t-hafnia; DFT-PBE; mean electron effective mass: 0.86 electron masses
rutile germania (space group P4_2/mnm, no. 136); DFT-PBE; lowest optical phonon at the zone centre (negative if imaginary): 151.3 cm⁻¹
GeBiSbS4 (space group I-4m2, no. 119); DFT (LDA); lowest optical phonon at the zone centre (negative if imaginary): -178.3 cm⁻¹
MoReTe4 (space group P-6m2, no. 187), pressurized to 6 GPa; rev-vdW-DF2; change in volume: -11.78 %
Ag9InSnBi (space group P3m1, no. 156); DFT-PBE; volume: 20 Å³ per atom
IrAgGa6 (space group P-6m2, no. 187), pressurized to 2 GPa; optB88-vdW; density of states within about 0.2 eV of the Fermi level: 0.390 states/eV per atom
FePtPdNi (space group Pmmm, no. 47), +3% biaxial strain in (001), no Poisson relaxation; MACE-MPA-0 (machine-learned potential); energy relative to the unstrained cell: 28.55 meV/atom; mean in-plane stress, positive in tension: 10.48 GPa
TiNiCu (space group I4mm, no. 107); DFT-r2SCAN; density of states within about 0.2 eV of the Fermi level: 0.404 states/eV per atom; mean Fermi velocity: 3.999 10⁵ m/s
cubic rubidium germanium bromide (space group Pm-3m, no. 221); DFT-r2SCAN; mean electron effective mass: 0.10 electron masses
GaN (gallium(III) nitride); PBE0@PBE; calculated band gap: 3.6 eV [experimental value: band gap = 3.5 eV (wurtzite)]
GaAlN2 (space group P3m1), P3m1 order with 33% unlike pairs; PET-OMat-S (machine-learned potential); volume: 11 Å³ per atom
Mn4CoNi5 (space group P4/mmm); PET-OMat-S (machine-learned potential) (remark: doubtful: it relaxed to a cell whose proportions differ from the given one's by over 8%); bulk modulus: 145 GPa
Co9S8 (space group Fm-3m), -2% uniaxial strain along [001]; DFT-r2SCAN; volume: 13 Å³ per atom [experimental value: unstrained Co9S8 (Fm-3m): volume = 14.39 Å³/atom (diffraction)]
K2TaCl6 (potassium hexachlorotantalate(IV)) (space group Fm-3m, no. 225); DFT-PBEsol; density of states within about 0.2 eV of the Fermi level: 0.777 states/eV per atom
InGa2AlSb4 (space group R3m); DFT-PBEsol; lowest optical phonon at the zone centre (negative if imaginary): 29.70 cm⁻¹
Cu2ZnSnSSe3 (space group Cm, no. 8), +1% (001) biaxial strain; DFT-PBEsol; calculated band gap: 0.0 eV [experimental value: Cu2ZnSn(S0.25Se0.75)4 (alloy, kesterite, I-4): optical gap = 1.1 eV (film, solar cell absorber, S/(S+Se) ratio by EDS, external quantum efficiency)]
Li3Zn (space group Fm-3m, no. 225); WC; density of states within about 0.2 eV of the Fermi level: 0.453 states/eV per atom; mean Fermi velocity: 7.432 10⁵ m/s
K2Li8NbVO10 (space group P1, no. 1); DFT-PBEsol (remark: doubtful); hole mass (harmonic mean over directions): 2.542 m_e
GeSi2 (space group C2/c, no. 15), -2.4% (001) biaxial strain; DFT-PBE; calculated band gap: 0.3 eV
PbGe (space group P-3m1, no. 164); DFT-r2SCAN; density of states within about 0.2 eV of the Fermi level: 0.127 states/eV per atom
SnC (tin carbide) (space group P6_3mc, no. 186), +3% (0001) biaxial strain; DFT-r2SCAN; lattice constant a: 3.676 Å; lattice constant c: 11.56 Å; density: 6.421 g/cm³; mean distance to the nearest neighbour: 2.197 Å; shortest distance from Sn to its first shell of neighbours: 2.195 Å; longest distance from Sn to its first shell of neighbours: 2.233 Å
ordered Ge0.3Si0.7 (space group Cm, no. 8); Tersoff (force field) (remark: without LO-TO splitting); highest zone-center phonon frequency: 523 cm⁻¹ [experimental value: Ge0.3Si0.7 (alloy, Fd-3m): highest zone-centre phonon = 499 cm⁻¹ (film, Raman)]
Co3Pd (space group C2/m, no. 12), +0.75% (001) biaxial strain; DFT-PBEsol; net magnetic moment: 1.4 μB per atom
L12 Fe3Pd (space group Pm-3m); DFT-r2SCAN; net magnetic moment: 2.3 μB per atom
Pb2ZrSnO6 (space group P4/mmm, no. 123); DFT-PBE; calculated band gap: 2.5 eV
Zr6SiGeO16 (space group C2); rigid-ion Morse (force field); shear modulus (Hill average): 116.4 GPa; Young's modulus (Hill average): 301.6 GPa; Poisson's ratio (Hill average): 0.296; longitudinal speed of sound in a polycrystal: 8.461 km/s; transverse speed of sound in a polycrystal: 4.558 km/s; elastic Debye temperature: 677.8 K
AlBN2 (space group R3m, no. 160), -2% (0001) biaxial strain; DFT-PBEsol; energy relative to the unstrained cell: 12.71 meV/atom; mean in-plane stress, positive in tension: -12.64 GPa
ordered W0.5Mo0.5S2 (space group P-6m2, no. 187), -1% (0001) biaxial strain; PBE+D3(BJ); strain normal to the (0001) plane: 0.332 %
cubic perovskite potassium trifluorozincate, uniaxial strain ε = +1% along [001]; DFT-PBEsol (remark: without LO-TO splitting); highest zone-center phonon frequency: 427 cm⁻¹ [experimental value: KZnF3 (Pm-3m): highest zone-centre phonon = 408 cm⁻¹ (at room temperature, by infrared reflectivity, on a single crystal)]
PbS (lead(II) sulfide) (space group P6_3/mmc, no. 194); DFT-PBE; hole mass (harmonic mean over directions): 0.288 m_e [experimental value: PbS (Fm-3m): hole mass = 0.1 m_e (approximate)]
half-Heusler MgCuBi; r2SCAN+D3(BJ) (remark: without LO-TO splitting); highest zone-center phonon frequency: 201 cm⁻¹
Sc4CdAs4S (space group R3m, no. 160); PET-OMat-S+D3(BJ) (machine-learned potential) (remark: without LO-TO splitting); highest zone-center phonon frequency: 369 cm⁻¹